We ran PBEsol on AgCuInRh in Pmmm and found that its density is 10.55 g/cm³, its mean distance to the nearest neighbour is 2.712 Å, its lattice constant a is 3.821 Å, its lattice constant b is 3.851 Å, its lattice constant c is 4.162 Å and its mean distance from the Rh site to its 12 nearest neighbours is 2.791 Å.
We ran PBEsol on O₆SnSr₂Ti in Fm3̄m (under biaxial strain of -2% in the (001) plane) and found that its density is 5.926 g/cm³, its mean distance to the nearest neighbour is 2.097 Å, its shortest distance from Ti to its first shell of neighbours is 1.902 Å, its longest distance from Ti to its first shell of neighbours is 1.972 Å and its strain normal to the (001) plane is 1.282 %.
We ran PBEsol on Ti₂W₃ in C2/m and found that its density is 13.75 g/cm³, its mean distance to the nearest neighbour is 2.688 Å, its lattice constant a is 13.02 Å, its lattice constant b is 4.427 Å, its lattice constant c is 2.743 Å and its β of the conventional cell is 98.71 °.
When AsMnRu in P6̄2m is calculated with PBEsol, the density is 8.973 g/cm³, the mean distance to the nearest neighbour is 2.493 Å, the lattice constant a is 6.454 Å, the lattice constant c is 3.554 Å and the mean distance from the Mn site to its 15 nearest neighbours is 2.934 Å. In the lab, it shows a = 6.516, c = 3.614 Å (diffraction).
We ran r2SCAN on N₅Ta₃W₂ in Amm2 and found that its density is 15.48 g/cm³, its mean distance to the nearest neighbour is 2.207 Å, its lattice constant a is 2.877 Å, its lattice constant b is 2.907 Å, its lattice constant c is 25.16 Å and its mean distance from the W site to its 6 nearest neighbours is 2.203 Å.
We ran PBEsol on CrN₆NbSi₄ in P3̄m1 and found that its density is 5.259 g/cm³, its mean distance to the nearest neighbour is 1.959 Å, its lattice constant a is 2.802 Å, its lattice constant c is 15.85 Å and its mean distance from the Si site to its 6 nearest neighbours is 1.950 Å.
We ran PBE on O₄TaTi in Cmmm and found that its density is 7.071 g/cm³, its mean distance to the nearest neighbour is 2.018 Å, its lattice constant a is 6.678 Å, its lattice constant b is 6.814 Å, its lattice constant c is 3.022 Å and its shortest distance from Ti to another atom is 2.012 Å.
We ran PBEsol on SiSe2 in Pa-3 and found that its density is 5.381 g/cm³, its mean distance to the nearest neighbour is 2.507 Å, its lattice constant a is 6.123 Å and its mean distance from the Se site to its 3 nearest neighbours is 2.507 Å. Experimentally, SiSe2 (Ibam) has a density of 3.65 g/cm³.
When Mo in P6/mmm is calculated with LDA, the density is 10.34 g/cm³, the mean distance to the nearest neighbour is 2.520 Å, the lattice constant a is 4.603 Å, the lattice constant c is 2.520 Å and the shortest distance from Mo to another atom is 2.520 Å. Experimentally, Mo (Im-3m) has a density of 10220 kg/m³ (>99% pure).
When AsAu₆O₈P in P23 is calculated with r2SCAN, the density is 10.22 g/cm³, the mean distance to the nearest neighbour is 1.905 Å, the lattice constant a is 6.127 Å and the mean distance from the Au site to its 4 nearest neighbours is 2.394 Å.
When B2 AlRu is calculated with LDA, the density is 8.235 g/cm³, the mean distance to the nearest neighbour is 2.560 Å, the lattice constant a is 2.956 Å and the mean distance from the Al site to its 8 nearest neighbours is 2.560 Å. In experiments on it, the density is 7.87 g/cm³ (CsCl type (B2), theoretical density) and a = 2.992 Å (diffraction).
We ran PBE on Cs₂F₁₂Fe₃Zr in R3̄m and found that its density is 3.836 g/cm³, its mean distance to the nearest neighbour is 2.147 Å, its lattice constant a is 7.501 Å, its lattice constant c is 20.06 Å and its mean distance from the Fe site to its 4 nearest neighbours is 2.038 Å.